Computed values

PET-MAD-S 1.6 (machine-learned potential) predicts that ordered Mg$_{0.5}$Cd$_{0.5}$Ge$_{0.5}$Si$_{0.5}$O$_3$ (R3) has a cell volume per atom of 10.0 A^3/atom. WC predicts that PtAg$_3$ (Pm-3m) has a cell volume per atom of 16.2 A^3/atom. LDA predicts that WC-type HfS has a cell volume per atom of 16.3 A^3/atom. Experiment gives Ru2B3 (P63/mmc) a volume of 9.36 Å³/atom (diffraction). PET-MAD-S 1.6 (machine-learned potential) gives Ru$_2$B$_3$ (P6$_3$/mmc) a cell volume per atom of 9.4 A^3/atom. Measurements on unstrained AgCrSe2 (R3m) find a volume of 20.74 Å³/atom (300 K, diffraction). PBE+U gives AgCrSe2 (R3m) (+1% biaxial strain in the (0001) plane) a cell volume per atom of 22.4 A^3/atom. RPBE predicts that Co3NiC2 (Pm) (-2.4% biaxial strain in the (001) plane) has a cell volume per atom of 9.3 A^3/atom. When unstrained VO2 (P21/c) is measured, the volume is 9.79 Å³/atom (diffraction). MACE-MPA-0 (machine-learned potential) gives VO$_2$ (I4/mmm) (-1% biaxial strain in the (100) plane) a cell volume per atom of 24.4 A^3/atom. PBE+D3(BJ) predicts that ordered Sb$_2$Se$_{1.5}$Te$_{1.5}$ (P-1) (remark: doubtful: it relaxed to a cell whose proportions differ from the given one's by over 8%) has a cell volume per atom of 28.9 A^3/atom. When CuGaSe2 (I-42d) is measured, the volume is 21.76 Å³/atom (293 K, diffraction). MACE-MPA-0 (machine-learned potential) gives chalcopyrite CuGaSe$_2$ (I-42d) a cell volume per atom of 22.7 A^3/atom. Measurements on La (Fm-3m) find a volume of 37.13 Å³/atom (diffraction). r2SCAN gives hexagonal close-packed La (started as hcp) a cell volume per atom of 38.0 A^3/atom. rev-vdW-DF2 gives Ge2SbAsTe5 (P3m1) a cell volume per atom of 28.8 A^3/atom. PBEsol predicts that TaW$_2$N$_3$ (Cm) has a cell volume per atom of 10.3 A^3/atom.